DFT results

Q: What does DFT-r2SCAN give for the neutral gallium self-interstitial in Hf$_{5}$Ga$_{3}$ in P6$_{3}$/mcm, hexagonal (32-atom cell, Ga-rich)?
A: The formation energy E$_{f}$ is 0.25 eV.

Task: estimate the DFT-r2SCAN result for a BaSr$_{2}$Pd$_{2}$(100) slab in Cmc2$_{1}$, orthorhombic (6.7 Å film).
Answer: workfunction 2.45 eV

Q: What does DFT-r2SCAN give for Ag substituting for Ni in YRh2NiB in P2/m (1 in 6)?
A: The density of states within about 0.4 eV of the Fermi energy is 0.279 states/eV per atom.

Q: What does DFT-r2SCAN give for a substitutional manganese impurity at the iron site in Zr$_{3}$Fe in Cmcm, orthorhombic (1 in 6)?
A: The density of states within about 0.4 eV of the Fermi energy is 1.171 states/eV per atom.

Q: What does SevenNet-l3i5 (machine-learned potential) give for Hf3Ti4N7 in R-3m?
A: The formation energy is -1.76 eV/atom.

Q: What does HISS give for TaNb$_{4}$Mo$_{5}$ in P4/mmm, tetragonal?
A: The calculated band gap is 0.00 eV.

Task: estimate the DFT (LDA) result for aluminium selenide (Al$_{2}$Se$_{3}$) in P3m1, trigonal.
Answer: volume per atom 22.0 A^3/atom
Experiment gives Al2Se3 (Cc) a volume of 24.63 Å³/atom (diffraction).

Q: What does MACE-MPA-0 (machine-learned potential) give for Sn4Ge10SiC in P1?
A: The formation energy is 0.17 eV/atom.

Task: estimate the DFT-HSE06 result for a substitutional lanthanum dopant in wolfram (W) (6.25% La).
Answer: density of states within about 0.4 eV of the Fermi energy 0.403 states/eV per atom

Task: estimate the PBEsol+SOC result for UCuAs$_{2}$ in P4/nmm, tetragonal.
Answer: density of states within about 0.2 eV of the Fermi energy 1.494 states/eV per atom, largest local magnetic moment (spin contribution) 1.571 μB and largest magnitude of the atomic orbital moment μ$_{L}$ 2.117 μB

Q: What does optB88-vdW give for Zr$_{2}$TaC$_{2}$N in P3m1, trigonal?
A: The density of states within about 0.4 eV of the Fermi energy is 0.286 states/eV per atom.

Q: What does DFT-PBEsol give for a neutral missing oxygen atom (site 2 of 3) in NaSr$_{2}$RuO$_{6}$ in P2$_{1}$/c, monoclinic (40-atom cell)?
A: The total spin magnetic moment of the cell is 6 μB and the largest local magnetic moment (spin contribution) is 0.826 μB.